Computed values

Compound & Space group & Case & Method & Bulk modulus [GPa] & measured \\
\hline
Rh2Pt2Ni3Al7 & P4/mmm & - & DFT (r2SCAN) & 195 & - \\
rock-salt RbH & Fm-3m & - & PET-OMat-S (machine-learned potential) & 11 & bulk modulus 10 GPa (powder, high-pressure X-ray diffraction) \\
tetragonal FLaTe & No. 129 & - & SevenNet-l3i5 (machine-learned potential) & 66 & - \\
tetragonal ordered Si$_{0.5}$Ge$_{0.5}$ & No. 115 & - & DFT (r2SCAN) & 85 & - \\
MgCrRh2 & P4/mmm & - & DFT-PBEsol & 162 & - \\
hexagonal CuGe$_2$Mg$_4$Pd & No. 187 & - & PET-OMat-S (machine-learned potential) & 65 & - \\
Ni2GeSe4 & Fd-3m & - & DFT (LDA) & 88 & - \\
monoclinic ordered GeSe$_{0.5}$Te$_{0.5}$ & No. 8 & - & SevenNet-0 (machine-learned potential) & 25 & GeSe0.5Te0.5 (alloy, R3m): bulk modulus 43 GPa (synchrotron powder XRD in a diamond anvil cell) \\
monoclinic AlCu$_3$In$_2$Pt$_6$ & No. 12 & - & DFT (r2SCAN) & 197 & - \\
tetragonal As$_2$MgO$_6$ & No. 113 & - & DFT (r2SCAN) & 175 & - \\
orthorhombic CuPdRhZr & No. 47 & - & DFT (r2SCAN) & 186 & - \\
SrS3 & P-421m & - & DFT (r2SCAN) & 43 & - \\
orthorhombic Ag$_3$PSe$_4$ & No. 31 & - & DFT-PBEsol & 48 & - \\
cubic CrFeV$_2$ & No. 225 & - & DFT-PBEsol & 255 & - \\
rhombohedral Co$_4$Ir$_3$ & No. 160 & - & DFT-PBEsol & 286 & - \\
rhombohedral Na$_2$S$_3$Sb$_2$Se & No. 166 & - & PET-OMAD-S (machine-learned potential) & 40 & - \\
Ga4C2SSe & I-4 & on the lattice of Al4C2SSe & DFT-PBEsol & 140 & - \\
Ba2NiLi3Si2 & P3m1 & - & DFT (r2SCAN) & 39 & - \\
CrSn4C5 & P3m1 & - & PET-OMat-S (machine-learned potential) & 128 & - \\
Cd2Mg4Se3Te3 & P3m1 & - & PET-OMat-S (machine-learned potential) & 39 & - \\
rhombohedral MnPd$_7$ & No. 166 & - & DFT-PBEsol & 194 & - \\
cubic Au$_5$La & No. 216 & - & hybrid DFT (HSE06) & 117 & - \\
orthorhombic Nb$_3$Pd$_4$Si$_4$ & No. 71 & - & DFT-PBEsol & 196 & - \\
rhombohedral C$_2$LiO$_6$Ru & No. 148 & - & hybrid DFT (HSE06) & 83 & - \\